Task: estimate the PBEsol result for RuWCN [P-6m2] (at 9 GPa).
Answer: volume change -2.413 %

Q: What does Stillinger-Weber (force field) give for Zn5S3Te2 [R3m]?
A: The average volume per atom is 23.4 Å³/atom.

Q: What does MACE-MPA-0 (machine-learned potential) give for tetragonal calcium gold oxide CaAu₂O₄ [I4₁/a]?
A: The average volume per atom is 13.6 Å³/atom.
Experiment gives it a volume of 12.86 Å³/atom (diffraction).

Task: estimate the PBEsol result for tetragonal barium tin titanium oxide Ba₂SnTiO₆ [P4/mmm] (-1.5% biaxial strain in the (110) plane).
Answer: average volume per atom 13.1 Å³/atom

Task: estimate the PBEsol result for trigonal Fe₃Co₂Mn intermetallic [P3̄m1].
Answer: formation energy per atom 0.05 eV atom⁻¹

Task: estimate the B3PW91 result for orthorhombic Pb₂SSe [Pmmn] (on the lattice of Sn2SSe).
Answer: calculated band gap 1.15 eV
In experiments on unstrained PbS0.5Se0.5 (alloy, Fm-3m), the band gap is 0.33 eV (300 K).

Q: What does PBE give for tetragonal strontium titanium tantalum oxide Sr₂TiTaO₆ [P4/mmm] (+1.5% shear strain between [110] and [001])?
A: The DOS within ~0.2 eV of E_F is 0.221 states/eV per atom, the E(ε) − E(0) is 0.739 meV per atom and the shear stress is 1.230 GPa.

Q: What does PBEsol give for rhombohedral Pd₂Co₃ intermetallic [R3̄m] (+1.6% biaxial strain in the (001) plane, other dimensions held)?
A: The mean NN distance is 2.532 Å, the shortest Co nearest-neighbour distance is 2.408 Å and the distance from Co to its farthest first-shell neighbor is 2.651 Å.

Q: What does revPBE give for trigonal PbGe₅C₂ [P3m1] (at 1.5 GPa)?
A: The DOS within ~0.4 eV of E_F is 0.184 states/eV per atom.

Task: estimate the PBE result for K2Sn2CS [P3m1] (+6.75% shear strain between [1-100] and [0001]).
Answer: calculated band gap 0.00 eV

Task: estimate the PBEsol result for Fe5Co3Ni2 [Cmmm].
Answer: net spin moment 2.01 μ_B/atom

Q: What does r2SCAN give for tetragonal Si₃Ge [P4̄m2]?
A: The calculated E_g^dir is 0.855 eV.